Crystal; Symmetry; Case; Functional; Remark; Result; experimental value
CdZnW2O8; P2; +1.6% biaxial strain in the (100) plane, other dimensions held; PBEsol+U; doubtful; electron effective mass 1.87 m_e; -
CdZn3S3Se; Pm, no. 6; -; PBEsol; -; "smallest first-neighbour distance of zinc 2.303 Å; distance from Zn to its farthest first-shell neighbor 2.455 Å"; -
PtNiSe2; R3m, no. 160; -; PBE+D3(BJ); -; "theoretical density 9.679 g/cm3; average nearest-neighbour interatomic distance 2.374 Å; a-axis length 3.641 Å; c lattice constant 18.46 Å; average Se-site bond length (3 nearest neighbors) 2.374 Å"; -
ZrHfS2Se2; P-3m1, no. 164; -; PBEsol; -; calculated band-gap energy 0.0 eV; -
AuNiS2; R-3m, no. 166; -; LDA; -; volume 16 Å^3/atom; -
AgAuCu2Sn4; P3m1, no. 156; -; PBE; -; density of states within about 0.2 eV of the Fermi energy 0.374 states/eV per atom; -
CuBiO2; Immm; -; r²SCAN; -; volume 17 Å^3/atom; -
CaFCl; P6_3/mmc, no. 194; -; HSE06@PBE; -; calculated minimum direct band gap 7.170 eV; -
Cu2InAlO4; C2/m; -; LDA; -; "smallest first-neighbour distance of oxygen 1.818 Å; distance from O to its farthest first-shell neighbor 2.165 Å"; -
TiVCN; R3m, no. 160; -; r²SCAN; -; "density of states within about 0.2 eV of the Fermi energy 0.412 states/eV per atom; average Fermi velocity 4.396 10⁵ m/s"; -
InGaO2; -; 2D sheet; PET-OMat-S (machine-learned potential); -; average two-dimensional elastic modulus E2D 86.23 N/m; -
In3GaAs2Bi2; P-4m2, no. 115; on the lattice of In3GaAs2Sb2; MACE-MPA-0+D3(BJ) (machine-learned potential); -; bulk modulus 63 GPa; -
Si2CGe; Cm, no. 8; -1% biaxial strain in the (001) plane; GFN1-xTB (tight binding); -; density of states within about 0.4 eV of the Fermi energy 0.074 states/eV per atom; -
tetragonal perovskite SRO; I4/mcm, no. 140; +1.5% biaxial strain in the (110) plane; AM05; -; net magnetic moment μ 0.3 μB/atom; unstrained SrRuO3 (orthorhombic distorted perovskite (GdFeO3 type), Pnma): saturation moment per atom 0.28 μB (high-field magnetization)
Sc5AlN6; P31m; -; PET-MAD-S 1.6 (machine-learned potential); -; volume 13 Å^3/atom; -
ZrWSe5; I4mm, no. 107; at 3 GPa; PBE; -; ΔV/V0 -9.031 %; -
fluorite-type Al2Cu; Fm-3m, no. 225; started as Fm-3m; AM05; -; "density of states within about 0.2 eV of the Fermi energy 0.278 states/eV per atom; average Fermi velocity 11.47 10⁵ m/s"; -
SnSiCS; -; 2D sheet; LDA; -; calculated band-gap energy 0.8 eV; -
Ga3P2Sb; I-4m2; -; r²SCAN; -; volume 23 Å^3/atom; -
Zn2SeTe; P3m1, no. 156; -2.4% uniaxial strain along [0001]; PET-OMat-S+D3(BJ) (machine-learned potential); -; "strain energy Es 4.374 meV per atom; tension-positive uniaxial stress -2.279 GPa"; -
GaSc3AlN5; Cm; -; MS2; -; calculated minimum direct band gap 1.793 eV; -
TiMoSi2; P2_1/m, no. 11; -; PBEsol; -; enthalpy of formation -0.6 eV/atom; -
GaAlN2; Cm, no. 8; -; HSE06@PBE; -; calculated band-gap energy 4.2 eV; -
CuIn4; I4/mmm, no. 139; +1% uniaxial strain along [001]; PBE; -; volume 24 Å^3/atom; -